First-principles data

monoclinic Zn$_3$CdO$_4$ (space group Cm); DD-r²SCANH with spin-orbit coupling; calculated band gap: 2.45 eV; vs expt.: Zn3CdO4 (alloy, P63mc): band gap 2.46 eV (film, near-band-edge luminescence)
tetragonal Bi$_2$O$_2$Te (space group I4/mmm); r²SCAN+rVV10 (remark: without spin-orbit coupling); calculated band gap: 0.16 eV
triclinic SbTeF$_7$ (space group P1); HSE06; calculated band gap: 5.25 eV
hexagonal W$_2$Se$_3$S (space group P6$_3$/mmc); HSE06; calculated band gap: 2.02 eV
LiAlZr6I12 (space group R-3); HSE06; calculated band gap: 0.46 eV
ZrAl8C7 (space group R-3m); HSE06; calculated band gap: 0.30 eV
hexagonal Sn$_5$Ta$_6$Ti$_{12}$C$_{12}$Sb$_4$ (space group P$\bar{6}$2m); r²SCAN; calculated band gap: 0.00 eV
orthorhombic AgSb$_2$O$_6$ (space group Imma); HSE06; calculated band gap: 0.51 eV
monoclinic In$_4$ZnCdLi$_4$Se$_4$S$_6$ (space group P2$_1$/m); HSE06; calculated band gap: 2.41 eV
orthorhombic AlP (space group Pbca), start: r²SCAN; GW (G₀W₀@r²SCAN); calculated band gap: 3.20 eV; vs expt.: AlP (F-43m): band gap 2.45 eV (300 K, indirect)
tetragonal TaSnGaO$_6$ (space group P4$_2$nm); HSE06; calculated band gap: 3.91 eV
cubic TcNbTe (space group F$\bar{4}$3m); HSE06; calculated band gap: 0.61 eV
tetragonal Mo$_4$Zn$_2$CuRb$_3$O$_{16}$ (space group I$\bar{4}$2d); r²SCAN; calculated band gap: 2.12 eV
cubic Ga$_3$Ir$_4$Mn (space group Im$\bar{3}$m); r²SCAN; calculated band gap: 0.00 eV
tetragonal TlSm$_5$Si$_2$ (space group I4/mcm); r²SCAN+rVV10 (remark: 4f levels left out); calculated band gap: 0.00 eV
monoclinic Ga$_2$ZnHgLiNaS$_6$ (space group C2); HSE06; calculated band gap: 2.67 eV